* inverse spinel Mg2TiO4 (Imma, No. 74): r2SCAN meta-GGA B_0 160 GPa [measured: Mg2TiO4 (cubic inverse spinel, Fd-3m): bulk modulus = 152 GPa (ultrasonic measurements)]
* TaW (Fd-3m, No. 227): r2SCAN meta-GGA B_0 259 GPa
* HfGeS (I4/mmm): r2SCAN meta-GGA B_0 133 GPa
* ThCl2F2 (Pnma, No. 62): r2SCAN+rVV10 B_0 50 GPa
* GdNi4Au (F-43m, No. 216): r2SCAN meta-GGA B_0 157 GPa
* Cr2SiB2 (Cmmm, No. 65): r2SCAN meta-GGA B_0 291 GPa
* CsBaBi (P4/nmm, No. 129): r2SCAN+rVV10 B_0 13 GPa
* GdB9 (P4/mmm, No. 123): r2SCAN meta-GGA B_0 155 GPa
* TiV2O3 (P4/mmm): r2SCAN meta-GGA B_0 226 GPa
* Nb4NiSi (P4/mcc, No. 124): r2SCAN meta-GGA B_0 200 GPa
* NaReO4 (Cmcm, No. 63): r2SCAN meta-GGA B_0 21 GPa
* HfCuGe2 (P4/nmm, No. 129): r2SCAN meta-GGA B_0 131 GPa
* ScNi4Au (F-43m, No. 216): r2SCAN meta-GGA B_0 178 GPa
* Ca2EuCoO5 (P4mm, No. 99): r2SCAN meta-GGA B_0 153 GPa
* NaRh2As2 (I4/mmm, No. 139): r2SCAN meta-GGA B_0 55 GPa
* Fe2BTe4O12 (I212121): r2SCAN+U B_0 28 GPa
* ordered W0.5Mo0.5O3 (Pmc21, No. 26): r2SCAN+rVV10 B_0 70 GPa
* Au3In (R-3m): r2SCAN meta-GGA B_0 128 GPa
* Ti3PtB4 (Pmmm, No. 47): DFT (PBE) B_0 233 GPa
* CeB4 (P4/mbm, No. 127): r2SCAN meta-GGA B_0 179 GPa
* VB2 (R-3m, No. 166): r2SCAN meta-GGA B_0 275 GPa [measured: VB2 (P6/mmm): bulk modulus = 322 GPa]
* Re2Co3Si (P63/mmc, No. 194): r2SCAN meta-GGA B_0 340 GPa
* LiTaN2 (Fd-3m, No. 227): r2SCAN meta-GGA B_0 176 GPa
* NaGeH3 (R3m): r2SCAN meta-GGA B_0 11 GPa